HSE06 gives InAl₄SbAs₄ (R3m, #160) (-1% biaxial strain in the (11-20) plane) a unit-cell edge length a of 4.120 Å, a lattice constant c of 50.37 Å, a density ρ of 4.298 g/cm3, a mean nearest-neighbour (NN) spacing of 2.480 Å, a shortest bond length from Sb to its first coordination sphere of 2.583 Å and a maximum distance from Sb to its first-shell neighbors of 2.640 Å. r²SCAN gives 4H-Ag (P63/mmc) (+1% biaxial strain in the (0001) plane) a unit-cell edge length a of 2.939 Å, a lattice constant c of 9.369 Å, a density ρ of 10.23 g/cm3, a mean nearest-neighbour (NN) spacing of 2.892 Å, a shortest bond length from Ag to its first coordination sphere of 2.892 Å and a maximum distance from Ag to its first-shell neighbors of 2.939 Å. In experiments on unstrained Ag (Fm-3m), the density is 10.5 g/cm³ (bulk). In experiments on unstrained Ag (P63/mmc), a = 2.886, c = 10 Å (diffraction). r²SCAN+D3(BJ) predicts that HfZrSe₂Te₂ (Cm, #8) (+3% biaxial strain in the (100) plane) has a unit-cell edge length a of 14.54 Å, a unit cell dimension b of 3.991 Å, a lattice constant c of 6.910 Å, a density ρ of 6.425 g/cm3, a mean nearest-neighbour (NN) spacing of 2.763 Å and a shortest bond length from Zr to its first coordination sphere of 2.710 Å. r²SCAN gives KAuSe2 (P4/mbm) a unit-cell edge length a of 7.776 Å, a lattice constant c of 3.694 Å, a density ρ of 5.858 g/cm3 and a mean nearest-neighbour (NN) spacing of 2.740 Å. When it is measured, a = 7.699, c = 3.665 Å (diffraction).